Calculated properties

Hf₂LaNaO₆ (P4/mmm) / GGA-PBE / energy of formation -3.18 eV/atom
BaSe (P6₃/mmc), at 0.5 GPa, started as P63/mmc / r2SCAN meta-GGA / bulk modulus 39 GPa; vs lab value: BaSe (Fm-3m) at ambient pressure: bulk modulus 43.4 GPa
Cd₅Se₈Zn₃ (Cm) / GGA-PBE / mean distance from the Se site to its 4 nearest neighbours 2.612 Å
Br₂GeLa₂ (R3̄m) / r²SCAN+D3(BJ) / elastic constant C33 24.56 GPa / elastic constant C44 9.80 GPa / Poisson's ratio (Hill average) 0.249
beta-N₄Si₃ (P6₃/m), +1% biaxial strain in the (0001) plane / GGA-PBE / volume 10.8 Å³/atom; vs lab value: unstrained N4Si3 (P63/m): volume 10.42 Å³/atom (diffraction)
CCa₂PY (P4/mmm) / PET-OMAD-S (machine-learned potential) / bulk modulus 62 GPa
NaCl-type AsSn, +3.6% shear strain between [110] and [001] / GGA-PBEsol / mean distance to the nearest neighbour 2.859 Å / shortest distance from As to its first shell of neighbours 2.859 Å / longest distance from As to its first shell of neighbours 2.859 Å
HfMoN₂ (P3̄m1) / PET-OMat-S (machine-learned potential) / lowest optical phonon at the zone centre (negative if imaginary) 135.0 cm⁻¹